Simulation summary

At the r2SCAN+D3(BJ) level, Mo₃WS₈ (Imm2) (+2% biaxial (010) strain at constant perpendicular cell length) shows a calculated Eg^dir of 1.319 eV.
At the optB88-vdW level, AlNbO₄ (P4̄m2) (in the unit cell of GaNbO₄) shows a calculated Eg^dir of 1.981 eV.
At the HSE06@PBE level, Ga4AlN5 (Cm) shows a calculated Eg^dir of 3.197 eV. When Al0.2Ga0.8N (alloy, wurtzite, P63mc) is measured, the band gap is 3.88 eV (film, 295 K, optical transmission).
At the HSE06@PBE level, NaLiTaNbO₆ (C2) shows a calculated Eg^dir of 5.947 eV.
At the mBJ level, MgAl2O4 (Imma) (on the lattice of MgGa2O4) shows a calculated Eg^dir of 5.880 eV.
According to GFN1-xTB (tight binding), beta-Si₃N₄ (ε_[11̄00] = +1.2%, uniaxial) has a calculated Eg^dir of 5.107 eV. Experiment gives unstrained Si3N4 (γ, spinel, Fd-3m) a band gap of 5.05 eV.
According to rev-vdW-DF2, MoSeTe (P3̄m1) (biaxially strained by +1.5% in the (0001) plane) has a calculated Eg^dir of 1.105 eV.
According to r2SCAN meta-GGA, HfSnTi2O8 (P2) has a calculated Eg^dir of 3.600 eV.
At the DFT (PBE) level, Na₂SrGeI₆ (P4/mmm) (at 1.5 GPa) shows a calculated Eg^dir of 0.900 eV.
At the rev-vdW-DF2 level, PbSnO₂ (P4mm) (ε_[110] = +0.5%, uniaxial) shows a calculated Eg^dir of 1.879 eV.
According to HSE06@PBE, In₂GaAlN₄ (Cm) has a calculated Eg^dir of 1.716 eV.
According to r2SCAN meta-GGA, tetragonal K₂SnCl₆ (P4/mnc) (uniaxial ε_[001] = +3%, ε⊥ = 0) has a calculated Eg^dir of 3.363 eV.